Calculated properties

ScIn2AlN4 (R-3m) | PET-MAD-S 1.6 (machine-learned potential) | volume: 11.1 Å³/atom
Ag1 Au2 In1 Sb2 (P-4m2, #115) | PBEsol | volume: 23.3 Å³/atom
Cd3 Pb1 S1 Se2 Te1 (Cm, #8) | PET-OMat-S (machine-learned potential) | volume: 32.0 Å³/atom
Cu2 Ti3 W1 (P4/mmm, #123) | BLYP | volume: 15.8 Å³/atom
Cd1 Mg1 Sc2 (P4/mmm, #123) | LAK | volume: 23.2 Å³/atom
Ni2AuSn2 (P3m1), at 9 GPa | PBEsol | volume: 15.7 Å³/atom
skippenite (Bi2Se2Te), external pressure of 3 GPa | rev-vdW-DF2 | volume: 28.8 Å³/atom [lab value: Bi2Se2Te (R-3m) at ambient pressure: volume = 29.43 Å³/atom (diffraction)]
Cd3 Mg1 O4 (P-43m, #215) | PBEsol | volume: 14.9 Å³/atom
Pb3 S2 Se3 Sn2 (R3m, #160) | LDA | volume: 25.4 Å³/atom
Pd3 Rh1 Sc4 (P4/mmm, #123) | MACE-MPA-0 (machine-learned potential) | volume: 17.8 Å³/atom
Ag1 Al7 (P4/mmm, #123) | PET-OMAD-S (machine-learned potential) | volume: 16.3 Å³/atom
Sn2Ge2PAs3 (C2) | PBEsol | volume: 23.4 Å³/atom
Ca3 S2 Sr1 Te2 (Cmmm, #65), (001) biaxial strain, ε = +0.75% | PET-MAD-S 1.6 (machine-learned potential) | volume: 29.3 Å³/atom
Au1 La1 Se2 (Pnnm, #58) | HSE06 | volume: 28.9 Å³/atom
BP (P-6m2), -2% uniaxial strain along [1-100] | LDA | volume: 15.3 Å³/atom [lab value: unstrained BP (F-43m): volume = 11.77 Å³/atom (diffraction)]
Ir3 Nb1 (Pm-3m, #221) | rev-vdW-DF2 | volume: 15.0 Å³/atom [lab value: volume = 14.75 Å³/atom (diffraction)]
Ge1 Hf1 Se8 Si2 (Cmm2, #35) | HSE06 | volume: 22.9 Å³/atom
Cl1 Cs2 H3 Pd1 (Amm2, #38) | AM05 | volume: 25.6 Å³/atom
Hg3 S7 Zn4 (I-4m2, #119) | PBEsol | volume: 21.7 Å³/atom
Ge1 O8 Zn6 (Fm-3m, #225) | MACE-MPA-0 (machine-learned potential) | volume: 10.8 Å³/atom
Al2 La1 Pt2 Sc1 (P-3m1, #164) | HSE06 | volume: 20.1 Å³/atom
silver gallium selenide (P-4m2, #115) | PBEsol | volume: 24.3 Å³/atom [lab value: AgGaSe2 (I-42d): volume = 24.26 Å³/atom (diffraction)]
Ni2 Ru1 W1 (I-4m2, #119) | r2SCAN | volume: 12.6 Å³/atom
Ga5AlSb6 (C222) | r2SCAN | volume: 28.9 Å³/atom